Computed values

[DFT (r2SCAN)] AgIn (#62), (001) facet: work function Φ = 3.98 eV
[r²SCAN+rVV10] YRu2 (P63/mmc): formation enthalpy = -0.30 eV per atom
[DFT (r2SCAN)] Sc2SbS (#62), face: (1 0 1): surface energy of the most stable (101) termination = 0.92 J/m²
[DFT (r2SCAN)] Ta2Cr3Si (P63/mmc), (0001) surface, no spin: surface energy σ = 3.61 J/m²
[hybrid DFT (HSE06)] Ba3CoO5 (I4/mcm): computed minimum direct energy gap = 2.06 eV
[hybrid DFT (HSE06)] samarium(III) telluride (Sm2Te3) (#62) (remark: 4f levels left out): computed minimum direct energy gap = 0.45 eV; vs experimental value: band gap = 0.7 eV
[DFT (r2SCAN)] Li2IrIn (F-43m): volume per atom = 15.3 Å3/atom; vs experimental value: Li2IrIn (Fm-3m): volume = 17.01 Å³/atom (diffraction)
[DFT (r2SCAN)] Al4SiC4 (Pnma): net spin moment = 0.00 μ_B/atom
[DFT (r2SCAN)] Nb3SiC (#63): volume per atom = 14.4 Å3/atom
[DFT (r2SCAN)] Hf3Ni2Si3 (#63), neutral Hf monovacancy: vacancy-induced Δμ_tot = 0.00 μ_B
[DFT (r2SCAN)] Al2SiTe (#122): ε_elec from r2SCAN = 9.68
[DFT (r2SCAN)] Ti4NiSi (P4/mcc): net spin moment = 0.00 μ_B/atom
[DFT (r2SCAN)] aluminum monoxycarbide (Al2CO) (#166), (01-12) facet: surface energy σ = 1.63 J/m²
[DFT (r2SCAN)] Li4PdSn (#63): computed energy band gap = 0.00 eV
[the study of doping limits (r²SCAN+rVV10, against HSE06's band edges)] K2Li2SnTe4 (#42): n-type Fermi-level limit below EC = 0.522 eV, Fermi-level limit for hole doping, measured upward from the top of the valence band = 0.48 eV
[r²SCAN+rVV10] chalcopyrite silver indium selenide, elements: metals: minimum swap energy ΔE_swap over pairs of unlike atoms = 1.05 eV
[DFT (r2SCAN)] CsVN2 (#227): bulk modulus B0 = 116 GPa
[DFT (r2SCAN)] Hf2Cu2Ga3 (Cmcm): net spin moment = 0.00 μ_B/atom
[DFT (r2SCAN)] YNi4B (#191): net spin moment = 0.00 μ_B/atom
[DFT (r2SCAN)] Zr2AlSi (#38), (110) facet: work function Φ = 4.26 eV
[r²SCAN+rVV10] CuInSiSe4 (I-4), (112) surface: surface energy σ = 0.62 J/m²
[r²SCAN+rVV10] Ni5Pt4 (I4/mmm): volume per atom = 12.7 Å3/atom
[DFT (r2SCAN)] Li2Ba2HfS5 (#12): net spin moment = 0.00 μ_B/atom
[DFT (r2SCAN)] Nb3Si2 (#127): surface energy for the energetically favored orientation and termination = 1.77 J/m², work function Φ for the most stable facet and termination = 4.54 eV
[DFT (r2SCAN)] Co8Ni23Sn (#123): formation enthalpy = 0.03 eV per atom
[DFT (r2SCAN)] V12Al3C8 (#193), Cl in an interstitial position: binding energy of a single interstitial Cl atom = -2.48 eV, volume occupied by a single inserted Cl atom = 15.7 Å³, total magnetic moment of the cell with one extra Cl atom relative to the pristine cell = 0.00 μ_B
[DFT (r2SCAN)] perovskite NdNiO3 (#62), (100) facet: work function Φ = 5.77 eV
[r²SCAN+rVV10] InGeS3 (P-31m), (0001) surface: surface energy σ = 0.13 J/m²
[hybrid DFT (HSE06)] BeCdSn2P4 (#82): computed minimum direct energy gap = 1.59 eV, computed energy gap including spin-orbit interaction = 1.56 eV
[hybrid DFT (HSE06)] Ba2WO5 (#1): formation enthalpy = -2.65 eV per atom
[r²SCAN+rVV10] Nb2Se9 (#2): G = 12 GPa, Young's modulus = 30 GPa
[DFT (r2SCAN)] HgSnS3 (#20): net spin moment = 0.00 μ_B/atom